Computed values

ordered Mg0.5Zn0.5SnAs2 (I-4) was studied in r2SCAN, where its cell volume per atom equals 26.4 Å^3/atom.
Na2Mg2C12O12·2H2O (P21/c) was studied in r2SCAN, where its cell volume per atom equals 10.6 Å^3/atom.
Al2S3 (R-3m) was studied in vdW-DF-cx, where its cell volume per atom equals 18.3 Å^3/atom.
Within r2SCAN+rVV10, YSc2AsTe3 (P21/m) is found to have a cell volume per atom of 28.0 Å^3/atom.
Within r2SCAN, MgAuF5 (P-1) is found to have a cell volume per atom of 13.6 Å^3/atom.
Ti8Hg4CN3 (P-3m1) was studied in r2SCAN, where its cell volume per atom equals 14.3 Å^3/atom.
Within r2SCAN, Ba2ZnGe3 (Fmmm) is found to have a cell volume per atom of 27.4 Å^3/atom.
alpha-SrCN2 was studied in HSE06, where its cell volume per atom equals 16.8 Å^3/atom. Experimentally, SrCN2 (R-3m) has a volume of 17.12 Å³/atom (293 K, diffraction).